DFT results

Ta2TiWSi4 in Pmm2 was studied in HSE06 hybrid DFT, where its volume equals 15.2 Å³/atom.

BaAg2GeS2Te2 in C2 was studied in HSE06 hybrid DFT, where its mean distance from the Ge site to its 2 nearest neighbours equals 2.215 Å.

InP in P42/mnm was studied in HSE06 hybrid DFT, where its density equals 4.470 g/cm³, its mean distance to the nearest neighbour equals 2.536 Å, its lattice constant a equals 7.199 Å, its lattice constant c equals 4.180 Å and its mean distance from the In site to its 4 nearest neighbours equals 2.560 Å. Measurements on InP (F-43m) find a density of 4.79 g/cm³ (theoretical density).

LaNiCuSi in P-6m2 was studied in GGA-PBEsol, where its phonon-limited resistivity at 300 K equals 42.9 μΩ cm.

Within GGA-PBEsol, BaPb2N2 in P-3m1 is found to have a volume of 21.5 Å³/atom.

Within evGW0@PBEsol, Na2SrGeCl6 in R3 (on the lattice of Ag2SrGeCl6) is found to have a calculated band gap of 6.25 eV.

Within r2SCAN+D3(BJ)-ATM, ordered CuIn0.5Al0.5S2 in I-42m (-4.5% uniaxial strain along [001]) is found to have an energy relative to the unstrained cell of 6.689 meV/atom and a uniaxial stress, positive in tension of -2.328 GPa.

Within LAK, SrMgHgN2 in I4mm is found to have a hole mass (harmonic mean over directions) of 0.632 m_e.

Au2ZnSiTe4 in I-42m was studied in vdW-DF3-opt2, where its energy of formation equals -0.02 eV/atom.

Within PET-OMat-S (machine-learned potential), InAgSeTe in R-3m is found to have a volume of 27.8 Å³/atom.

Within HISS, AgFeO2 in I-42d (remark: without LO-TO splitting) is found to have a top optical phonon of 757 cm-1. As measured, AgFeO2 (3R delafossite, R-3m) has a highest zone-centre phonon of 645 cm⁻¹ (single crystal, 300 K, Raman spectroscopy).

Within GGA-PBEsol, Li2TlAlSe2S2 in C2 is found to have an energy of formation of -0.89 eV/atom.

Within MACE-MPA-0 (machine-learned potential), AgAl6 in C2/m is found to have a bulk modulus of 83 GPa.

Rb2Zn2OSe2 in C2/m (+2% uniaxial strain along [100], other dimensions held) was studied in DD-r2SCANH, where its calculated smallest direct gap equals 3.794 eV.

MgSc2GeO6 in P-3m1 (+0.8% biaxial strain in the (0001) plane) was studied in DFT-LDA, where its energy relative to the unstrained cell equals 0.891 meV/atom and its mean in-plane stress, positive in tension equals 1.603 GPa.

SrHe2TiF6 in Fm-3m (on the lattice of CaHe2TiF6) was studied in r2SCAN meta-GGA (remark: without LO-TO splitting), where its top optical phonon equals 729 cm-1.